Simulation summary

Crystal, Symmetry, System, Theory, Remark, Result, experiment
BiScBa2O6, Fm-3m, -, AK13, -, calculated E_gap 2.4 eV, -
MnAu5, Amm2, -, r²SCAN, not the ground state, mean density of states in a window of roughly ±0.2 eV centred on E_F 0.298 states/eV per atom; spin polarization around the Fermi energy -12.50 %; maximum site-projected spin moment 4.396 μB, -
Ga2TeSe4, I4/m, "+2% uniaxial strain along [001], other dimensions held", HSE06, -, calculated minimum direct band gap 2.502 eV; reciprocal of the direction-averaged inverse hole effective mass 1.355 m₀; strain energy per atom 2.428 meV per atom; uniaxial normal stress (compression negative) 1.570 GPa, -
Zn3Cr4Hf, P4/mmm, -, PBEsol, not the ground state; without LO-TO splitting, maximum zone-center phonon frequency (no LO-TO splitting) 231 cm⁻¹, -
C4H4O2, P-1, at 2 GPa, MN15-L, doubtful, average electron effective mass 1.95 m₀, -
Mn3Si4, I4/mmm, spins ferromagnetic, WC, doubtful, maximum site-projected spin moment 0.000 μB, -
CrTi4C2N3, I4mm, -, r²SCAN, not the ground state; doubtful, mean atomic volume 10 Å³ per atom, -
NiH3, Pm-3m, -, r²SCAN, -, calculated E_gap 0.0 eV, -
BiSc3O7, Cmcm, -, HSE06, -, calculated minimum direct band gap 3.167 eV, -
Pd3Ti, Pmmn, -, r²SCAN, -, mean atomic volume 15 Å³ per atom, Pd3Ti (Pm-3m): volume 13.94 Å³/atom (diffraction)
WSe3O12, C2, -, HSE06, -, mean atomic volume 10 Å³ per atom, -
MnCaBaO4, I4mm, -, r²SCAN, -, mean atomic volume 13 Å³ per atom, -
Ga2Ti4S, C2/m, -, PET-OMat-S (machine-learned potential), -, formation energy from the elements -0.7 eV atom⁻¹, -
Sn3Cu6AgNi2, Imm2, at 20 GPa, WC, -, calculated E_gap 0.0 eV, -
Cu2HgPbS3Se, P1, P1 order with 50% unlike pairs, PBEsol, -, calculated E_gap 0.0 eV, -
C10H4F2O2S, Pnma, at 1.5 GPa, LDA, -, average electron effective mass 2.24 m₀, -
NiRb3H6, Fm-3m, -, PBEsol, without LO-TO splitting, maximum zone-center phonon frequency (no LO-TO splitting) 1640 cm⁻¹, -
Al5NiPdSr, Imm2, -, PET-OMat-S (machine-learned potential), -, bulk modulus B 74 GPa, -
1T-NbSe2, P-3m1, -, HSE06+D3(BJ), -, mean atomic volume 20 Å³ per atom, NbSe2 (P-6m2): volume 22.24 Å³/atom (diffraction)
W, -, "-2.25% uniaxial strain along [111], other dimensions held", SCAN+rVV10, -, calculated E_gap 0.0 eV, "unstrained W (Im-3m): band gap 0 eV (a metal, no gap)"
Au4V, C2/m, -2.4% biaxial strain in the (001) plane, HSE06, -, mean atomic volume 17 Å³ per atom, -
AgCaSe2, P4/mmm, -, r2SCAN-L, -, mean atomic volume 24 Å³ per atom, -
GaGeSb, P-3m1, -, PET-MAD-S 1.6 (machine-learned potential), -, bulk modulus B 52 GPa, -
GaFe2La, P6_3/mmc, -, optPBE-vdW, doubtful, mean atomic volume 19 Å³ per atom, -